According to MACE-MPA-0 (machine-learned potential), Ru2Ta2CN3 (space group C2/m, no. 12) (remark: doubtful: it relaxed to a cell whose proportions differ from the given one's by over 8%) has a volume of 10.7 Å³/atom. At the r²SCAN level, ordered Sn0.25Ge0.25Si0.5S2 (space group P3, no. 143) shows a formation energy of -0.32 eV/atom. According to GGA-PBEsol, ZrTaS3Te (space group P3m1, no. 156) (at 0.5 GPa) has a calculated band gap of 0.00 eV. According to PBE+D3(BJ), NiPS3 (space group C2/m) (+2.4% uniaxial strain along [010]) (remark: not the ground state) has a spin polarisation near the Fermi level of -1.50 %, a largest spin moment on one atom of 1.192 μB, an energy relative to the unstrained cell of 3.924 meV/atom and a uniaxial stress, positive in tension of 2.979 GPa. When unstrained NiPS3 (monoclinic layered honeycomb, C2/m) is measured, the ordered moment is 1.05 μB (for Ni, quoted from earlier experiment). At the GGA-PBEsol level, CrB-type NiB shows a density of states within about 0.2 eV of the Fermi level of 0.282 states/eV per atom and a mean Fermi velocity of 4.844 10⁵ m/s. According to r²SCAN, a sheet of InS (+1.5% biaxial strain in its plane) has an ionization energy of 6.57 eV. According to PBE+U, RhRuEu2Ge2 (space group Pmc2_1, no. 26) has a formation energy of -0.50 eV/atom. At the PET-OMat-S (machine-learned potential) level, an isolated sheet of GeGa2Te4 shows a lowest optical phonon at the zone centre (negative if imaginary) of -63.61 cm⁻¹. According to r²SCAN, AuNaC2N2 (space group R-3, no. 148) (at 7.5 GPa) has a volume of 14.1 Å³/atom. At the PW91 level, tetrataenite (NiFe) shows a density of states within about 0.2 eV of the Fermi level of 0.627 states/eV per atom, a mean Fermi velocity of 4.643 10⁵ m/s, a spin polarisation near the Fermi level of -31.31 % and a largest spin moment on one atom of 2.577 μB. When Fe0.5Ni0.5 (alloy, Fm-3m) is measured, the ordered moment is 2.6 μB (for Fe, neutron diffraction and magnetometry). According to GGA-PBEsol, BiK2SbF12 (space group Cmmm, no. 65) (+3% uniaxial strain along [100]) has a lattice constant a of 7.699 Å, a lattice constant b of 7.514 Å, a lattice constant c of 9.835 Å, a density of 3.718 g/cm³, a mean distance to the nearest neighbour of 2.040 Å and a shortest distance from K to its first shell of neighbours of 2.590 Å. At the optB88-vdW level, ScVMo2 (space group P2/m) shows a density of states within about 0.2 eV of the Fermi level of 1.019 states/eV per atom and a mean Fermi velocity of 3.796 10⁵ m/s. According to GGA-PBEsol, zinc-blende MgSe has a bulk modulus of 48 GPa. Measurements on MgSe (Fm-3m) find a bulk modulus of 62.8 GPa (powder, energy-dispersive X-ray diffraction under pressure). According to MS2, Cr3Si (space group Fm-3m, no. 225) (+1% biaxial strain in the (110) plane) (remark: doubtful) has a density of states within about 0.2 eV of the Fermi level of 0.410 states/eV per atom, a mean Fermi velocity of 3.205 10⁵ m/s, a spin polarisation near the Fermi level of -95.29 %, a largest spin moment on one atom of 1.670 μB, an energy relative to the unstrained cell of 2.886 meV/atom and a mean in-plane stress, positive in tension of 4.150 GPa. According to GGA-PBEsol, Fe4Mn4CO (space group Pmmm, no. 47) has a density of states within about 0.2 eV of the Fermi level of 1.155 states/eV per atom, a spin polarisation near the Fermi level of -8.33 % and a largest spin moment on one atom of 2.904 μB. At the GGA-PBEsol level, Sb10Te3 (space group R-3m, no. 166) (-1.5% biaxial strain in the (0001) plane) shows a density of states within about 0.4 eV of the Fermi level of 0.221 states/eV per atom, an energy relative to the unstrained cell of 3.670 meV/atom and a mean in-plane stress, positive in tension of -1.195 GPa. According to PET-OMAD-S (machine-learned potential), B2 AlPt has a volume of 14.3 Å³/atom. According to r²SCAN, PtPdGeSi (space group P21/m) (on the lattice of PtNiGeSi) has a density of states within about 0.2 eV of the Fermi level of 0.239 states/eV per atom. At the PBE0 level, Mo2V2O11 (space group R-3m, no. 166) (-1.5% uniaxial strain along [0001], other dimensions held) shows a calculated band gap of 2.44 eV. According to r²SCAN+rVV10, VGaTe4 (space group P-6m2, no. 187) has a density of states within about 0.2 eV of the Fermi level of 0.640 states/eV per atom, a spin polarisation near the Fermi level of 10.77 % and a largest spin moment on one atom of 1.536 μB. According to MACE-MPA-0 (machine-learned potential), Ga2La (space group Imma, no. 74) has a volume of 23.3 Å³/atom. In experiments on Ga2La (P6/mmm), the volume is 23.72 Å³/atom (293 K, diffraction). At the optB88-vdW level, ordered W0.75Mo0.25Ge0.25Si1.75 (space group Pmm2, no. 25) shows a volume of 14.1 Å³/atom. At the revPBE+D3(BJ) level, InAlPSb (space group R3m) (on the lattice of InAlAsSb) shows a density of states within about 0.2 eV of the Fermi level of 0.437 states/eV per atom. According to EAM (force field), FeCo2Ni (space group P4/mmm) has a bulk modulus of 161 GPa.